DFT results

trigonal Zn<sub>2</sub>SSe (P3m1, trigonal), +1.5% (0001) biaxial strain / PBEsol / average volume per atom: 21.2 Å^3/atom
orthorhombic lead(II) titanate (Amm2, orthorhombic) / PBE / average volume per atom: 13.0 Å^3/atom [observed: PbTiO3 (P4mm): volume 12.63 Å³/atom (diffraction)]